| compound | symmetry | case | theory | volume per atom [Å³ per atom] | experimental value |
|---|---|---|---|---|---|
| chalcopyrite AgTlSe2 | I-42d | -0.75% biaxial strain in the (100) plane | HSE06 | 29.2 | unstrained AgTlSe2 (P-31m): volume = 28.01 Å³/atom (diffraction) |